Computed values

With GGA-PBEsol, we obtain for Na$_{2}$LiAgCl$_{4}$ (space group R-3m, No. 166) a calculated band-gap energy of 2.9 eV.
Calculations on TaSnS$_{3}$Se (space group Pm, No. 6) with r2SCAN+D3(BJ) yield a calculated band-gap energy of 0.0 eV.
With optB86b-vdW, we obtain for a (001)-oriented TaW$_{2}$ surface (space group Fmmm, No. 69) (t$_{film}$ = 6.8 Å) a calculated band-gap energy of 0.0 eV.
Calculations on a (100)-oriented InGa$_{2}$As$_{3}$ surface (space group Imm2, No. 44) (t$_{film}$ = 8.1 Å) with PBE0@PBE yield a calculated band-gap energy of 2.3 eV.
Calculations on Li4AlGa3C4 (space group P-43m) with GW (G0W0 from PBE) yield a calculated band-gap energy of 1.6 eV.
With GGA-PBEsol, we obtain for a (11-20)-oriented GaAlPSb surface (space group P3m1, No. 156) (t$_{film}$ = 4.1 Å) a calculated band-gap energy of 1.5 eV.
With PBE0, we obtain for a (11-20)-oriented rhombohedral lanthanum aluminate surface (space group R-3c, No. 167) (t$_{film}$ = 10.7 Å) a calculated band-gap energy of 6.0 eV. In the lab, bulk LaAlO3 (R-3c) shows a band gap of 5.6 eV (single crystal, optical measurement).
With GW (G0W0 from PBE), we obtain for rosiaite-type lead metaantimonate a calculated band-gap energy of 3.5 eV. When PbSb2O6 (P-31m) is measured, the optical gap is 3.54 eV (taking the edge as indirect, at an unstated temperature, by diffuse reflectance, on a powder).
With GGA-PBE, we obtain for a (010)-oriented Rb$_{2}$Pd$_{3}$Se$_{4}$ surface (space group Fddd, No. 70) (t$_{film}$ = 5.7 Å) a calculated band-gap energy of 0.0 eV.
With revTPSS, we obtain for the (0001) surface of hexagonal WSi2 (space group P6222) (4.4 Å film) a calculated band-gap energy of 0.0 eV. When WSi2 (hexagonal, P6222) is measured, the band gap is 0.4 eV (film, resistivity vs temperature).
Calculations on a sheet of platinum disulfide (space group P-3m1, No. 164) (4-layer) with HSE06 yield a calculated band-gap energy of 0.9 eV. When PtS2 (1T layered, P-3m1) is measured, the band gap is 1.03 eV (few layers, film, 3.8 nm, 77 K, STS).
Calculations on a (11-20)-oriented BaTlSiH surface (space group P3m1, No. 156) (t$_{film}$ = 4.5 Å) with GLLB-SC yield a calculated band-gap energy of 0.8 eV.
Calculations on the (001) surface of KF (space group Fm-3m) (13.6 Å film) with GGA-PBEsol yield a calculated band-gap energy of 5.3 eV. Experimentally, bulk KF (rocksalt, Fm-3m) has a band gap of 10.7 eV.
Calculations on a (100)-oriented tricobalt boride surface (space group Pnma, No. 62) (t$_{film}$ = 7.6 Å) with GGA-PBEsol yield a calculated band-gap energy of 0.0 eV. Measurements on bulk Co3B (Pnma) find a band gap of 0 eV (a metal, no gap).
Calculations on SiGeO4 (space group P1) with HSE06+D3(BJ) yield a calculated band-gap energy of 6.3 eV.
With GGA-PBEsol, we obtain for a (010) film of InGaN$_{2}$ (~12 Å thick, indexed on the ordered crystal's axes, outermost In replaced by Y) a calculated band-gap energy of 0.7 eV.
Calculations on a (111)-oriented L12 cerium trialuminide surface (t$_{film}$ = 14.9 Å) with r²SCAN yield a calculated band-gap energy of 0.0 eV. When bulk CeAl3 (phase not stated) is measured, the band gap is 0 eV (a metal, no gap).
With GGA-PBE, we obtain for a (110)-oriented MnPtAs surface (space group F-43m, No. 216) (t$_{film}$ = 8.4 Å) a calculated band-gap energy of 0.0 eV.
With HSE06@PBE, we obtain for Li$_{2}$PdO$_{2}$ (space group Immm, No. 71) a calculated band-gap energy of 3.0 eV.
With mBJ, we obtain for Na2CuF4 (space group P21/c) a calculated band-gap energy of 3.9 eV.
Calculations on the (10-10) surface of MgYTl (space group P-62m) (19.6 Å film) with GGA-PBE yield a calculated band-gap energy of 0.0 eV.
With PBE0@PBE, we obtain for the (100) surface of stishovite (SiO2) (space group P42/mnm) (16.9 Å film) a calculated band-gap energy of 7.3 eV. Experimentally, bulk SiO2 (P42/mnm) has an optical gap of 8.75 eV (single crystal, 290 K, optical absorption threshold).
With HSE06@PBE, we obtain for the (001) surface of rock-salt LiCl (space group Fm-3m) (10.2 Å film) a calculated band-gap energy of 7.1 eV. Experiment gives bulk LiCl (rock salt, Fm-3m) a band gap of 9.4 eV (mostly low-temperature values).
With HSE06@PBE, we obtain for trigonal cesium bismuth bromide a calculated band-gap energy of 3.1 eV. In experiments on it, the optical gap is 2.6 eV (trigonal layered perovskite derivative, powder, UV-vis diffuse reflectance).